First-principles data

When RhCu (Pm-3m) is calculated with PBEsol, the cell volume per atom is 12.6 A^3/atom. When HgCd2MgSTe3 (Pm, #6) is calculated with r2SCAN, the cell volume per atom is 32.3 A^3/atom. We ran PBEsol on PtIr3Ba2 (C2/m, #12) and found that its cell volume per atom is 20.0 A^3/atom. We ran PBEsol on ZnPb2SSe2 (I4mm, #107) and found that its cell volume per atom is 24.6 A^3/atom. We ran SCAN+rVV10 on CuAuY2 (Fm-3m, #225) and found that its cell volume per atom is 21.5 A^3/atom. When C3H9ClSi (P21/m, #11) is calculated with PET-OMat-S+D3(BJ) (machine-learned potential), the cell volume per atom is 10.8 A^3/atom. In the lab, it shows a volume of 11.72 Å³/atom (157 K, diffraction). When OsCl4 (Cmmm) (+1% biaxial strain in the (001) plane) is calculated with r2SCAN+D3(BJ), the cell volume per atom is 23.9 A^3/atom. We ran PET-OMat-S (machine-learned potential) on Ta4Ir5P5 (I-4) (at 4 GPa) and found that its cell volume per atom is 17.9 A^3/atom. When MgP4O8 (P-1, #2) is calculated with MACE-MPA-0 (machine-learned potential), the cell volume per atom is 14.7 A^3/atom. We ran PET-OMat-S (machine-learned potential) on orthorhombic perovskite magnesium titanium trioxide (Pnma, #62) and found that its cell volume per atom is 10.1 A^3/atom. In the lab, MgTiO3 (R-3) shows a volume of 10.25 Å³/atom (diffraction). We ran r2SCAN+D3(BJ) on C13H16Ru (P-1, #2) (6 GPa) and found that its cell volume per atom is 6.7 A^3/atom. Experiment gives C13H16Ru (P-1) at ambient pressure a volume of 8.54 Å³/atom (100 K, diffraction). We ran PBEsol on ZnCdBe2Se4 (I-42m, #121) and found that its cell volume per atom is 20.7 A^3/atom.